DFT results

| compound | symmetry | case | functional | remark | result | experiment |
|---|---|---|---|---|---|---|
| ordered Sc0.75Ga0.25N | P4/mmm | +1.2% [100]/[001] shear strain | SevenNet-l3i5 (machine-learned potential) | - | energy relative to the unstrained structure 0.672 meV per atom; shear stress τ 1.601 GPa | - |
| ordered Sn0.25Si0.75O2 | P2/m | - | HSE06@PBE | - | calculated Eg 4.6 eV | - |
| Mg3Zn2O5 | R-3m | -1.5% uniaxial strain along [0001] | PBEsol | - | energy relative to the unstrained structure 1.883 meV per atom; σ_uniaxial (tensile > 0) -4.242 GPa | - |
| ordered AlP0.2As0.8 | R3m | - | SevenNet-0+D3(BJ) (machine-learned potential) | - | V/N 22 A^3/atom | - |
| Au2ScGaO4 | P-3m1 | - | SevenNet-0 (machine-learned potential) | - | V/N 13 A^3/atom | - |
| aluminum tantalum niobium oxide (Al2TaNbO8) | Cm | under uniaxial strain of -1.5% in the [010] direction | PW91 | - | calculated Eg 3.6 eV | - |
| C | - | 2D slab | r2SCAN | - | work function φ 4.3 eV | - |
| ordered Ga0.875Al0.125P | P-4m2 | under biaxial strain of +1.2% in the (001) plane | PBEsol | - | average electron effective mass 0.32 m0 | - |
| zircon-type LuVO4 | - | uniaxial [001] strain of +4.5%, laterally clamped | r2SCAN | - | lowest q = 0 optical phonon frequency ν_opt (minus sign if imaginary) 83.70 cm-1 | - |
| potassium bismuth hafnium oxide (KBiHf2O6) | Pmm2 | under uniaxial strain of +3% in the [010] direction | r2SCAN | - | calculated Eg 3.7 eV | - |
| titanium silicide (TiSi2) | Fm-3m | - | PBE | - | volumetric mass density 3.285 g/cm³; average nearest-neighbor distance ⟨dNN⟩ 2.575 Å; lattice parameter along the a axis 5.947 Å; average distance from the Ti site to its 8 nearest neighbors 2.575 Å | TiSi2 (C54, Fddd): density 4.126 g/cm³ (X-ray) |
| manganese titanium oxide (MnTiO3) | Imma | - | LDA | not the ground state | V/N 10 A^3/atom | MnTiO3 (R-3): volume 10.89 Å³/atom (diffraction) |
| B2NP | R3m | - | PBE | doubtful: the gap is so narrow that the bands may be inverted | harmonic mean of the directional hole effective masses 0.298 m0 | - |
| GaAlO3 | R-3 | at 4.5 GPa | GW (G0W0@PBEsol) | - | calculated Eg 6.6 eV | GaAlO3 (alloy, R-3c): band gap 6.45 eV (film, XPS energy-loss onset) |
| Zn4SnGeSi2N8 | P1 | under biaxial strain of -2% in the (001) plane | HSE06@PBE | - | calculated Eg 3.5 eV | - |
| gamma-Si3N4 | - | under biaxial strain of -0.8% in the (110) plane | r2SCAN | doubtful | harmonic mean of the directional hole effective masses 0.687 m0 | - |
| Ti3HfCN3 | R3m | - | revPBE | - | density of electronic states g(E) within roughly 0.2 eV on either side of the Fermi level 0.362 states/eV per atom | - |
| sodium lithium copper selenide (NaLiCu2Se2) | Immm | - | MACE-MPA-0 (machine-learned potential) | without LO-TO splitting | highest-frequency Γ mode without LO–TO splitting 324 cm-1 | - |
| lanthanum yttrium oxide (La4Y2O9) | C2/m | - | r2SCAN | - | harmonic mean of the directional hole effective masses 1.988 m0 | - |
| Fe4AsPCl2 | P4mm | FM | r2SCAN | - | magnetization M 1.3 μB per atom | - |
| L10 TiAl | - | - | PET-MAD-S 1.6 (machine-learned potential) | without LO-TO splitting | highest-frequency Γ mode without LO–TO splitting 334 cm-1 | - |
| AsSbSeTe2 | R3m | - | PET-MAD-S 1.6+D3(BJ) (machine-learned potential) | - | bulk modulus B0 32 GPa | - |
| Al2AsSb | P-4m2 | -3% uniaxial strain along [100] | GW (G0W0@PBEsol) | - | calculated direct gap Eg,dir 1.079 eV | - |
| SnHfSiO6 | P2 | - | PBE | - | V/N 20 A^3/atom | - |